When monoclinic Ag2AuCoO4 (Pm) is calculated with PBEsol, the magnetic moment per atom is 0.00 μB/atom.
We ran LDA on tetragonal FeRhNi (I4mm) and found that its magnetic moment per atom is 1.05 μB/atom.
We ran OFR2 on tetragonal FeCoNi2 (P4/mmm) (+1% biaxial strain in the (001) plane) and found that its magnetic moment per atom is 1.42 μB/atom.
We ran PBEsol on Ba2MnZn2As2O2 (I4/mmm) (+1% biaxial strain in the (001) plane) and found that its magnetic moment per atom is 0.53 μB/atom.
When trigonal PbRuTeO6 (P312) (+2% biaxial strain in the (0001) plane, other dimensions held) is calculated with r2SCAN, the magnetic moment per atom is 0.22 μB/atom.
We ran HSE06 on Ba2OsBiO6 (R-3) (at 1.5 GPa) (remark: not the ground state) and found that its magnetic moment per atom is 0.30 μB/atom.
We ran PBEsol on tetragonal Sr2Fe2OS2Cl2 (I4/mmm) (+2% uniaxial strain along [001]) and found that its magnetic moment per atom is 0.89 μB/atom.
Experimentally, unstrained FePt (P4/mmm) has a net moment of 1.7 μB/atom. When L10 iron platinum (P4/mmm) (+3% uniaxial strain along [100]) is calculated with PBEsol, the magnetic moment per atom is 1.64 μB/atom.
We ran r2SCAN on cubic Mn3ZnO4 (P-43m) (remark: not the ground state) and found that its magnetic moment per atom is 1.88 μB/atom.
We ran r2SCAN on cubic ZnRh2 (Fd-3m) (on the lattice of MgRh2) (remark: doubtful) and found that its magnetic moment per atom is 0.18 μB/atom.
As measured, unstrained Mn3Ge (D0_22, I4/mmm) has a saturation moment per atom of 0.23 μB (298 K, composition Mn3.4Ge). We ran r2SCAN on L12 Mn3Ge (-2.4% uniaxial strain along [001]) and found that its magnetic moment per atom is 2.33 μB/atom.
We ran HSE06 on rhombohedral Mg2Co3Ga (R-3m) and found that its magnetic moment per atom is 0.98 μB/atom.